Crystal  Space group  Case  Theory  Remark  Energy of formation [eV per atom]  experiment
O4SiW  I41md  -  GGA-PBEsol  -  -2.2  -
Au2In2Sb  P-3m1  -  r²SCAN  -  -0.1  -
Ni2Al  I4/mcm  -  MACE-MPA-0 (machine-learned potential)  -  -0.2  -
HInSe  Pm  -  RPA@r2SCAN  -  -0.4  -
Nb3Si2Ti3  P21/m  (2,2) superlattice  GGA-PBEsol  -  -0.4  -
NbPt2Si2Ti  Pmc21  (1,1) superlattice  BEEF-vdW  doubtful: it includes the strain energy of another functional's geometry  -0.9  -
CuHfPdRu  P4/mmm  (2,2) superlattice  r²SCAN  -  -0.5  -
AuCsSSe  Pmc21  (2,2) superlattice  r2SCAN+D4  doubtful: it includes the strain energy of another functional's geometry  -0.7  -
tetragonal O4TaY  I41/a  -  SevenNet-0 (machine-learned potential)  -  -3.3  O4TaY (M' monoclinic, P2/c): formation enthalpy = -2067 kJ/mol (powder, 298 K, oxide melt solution calorimetry with literature oxide enthalpies)
AgInSeTe  R3m  -  MACE-MPA-0 (machine-learned potential)  -  -0.3  -
Bi2NiRhSr  P4/nmm  -  GGA-PBEsol  -  -0.4  -
ordered Cs0.5Rb0.5ZnSb0.5P0.5  P3m1  (1,1) superlattice  PET-OMat-S (machine-learned potential)  -  -0.3  -
BiCaPt2Sb  P21/m  -  DFT-LDA  doubtful: it includes the strain energy of another functional's geometry  -0.6  -
MoRhRuW  P4/mmm  (2,2) superlattice  TM  doubtful: it includes the strain energy of another functional's geometry  0.0  -
ordered Ti2Al0.5Ga0.5O  P-6m2  (1,1) superlattice  HSE  -  -1.5  -
ordered Hf0.5Zr0.5NiAuAl  P3m1  (1,1) superlattice  r2SCAN-L  doubtful: it includes the strain energy of another functional's geometry  -0.6  -